DFT results

Formula & Case & Theory & Theoretical energy gap [eV] & measured \\
\hline
wurtzite GaP & +2.4% biaxial strain in the (10-10) plane & SCAN0 & 2.66 & GaP (wurtzite, P63mc): band gap = 2.13 eV (nanostructure, 4 K) \\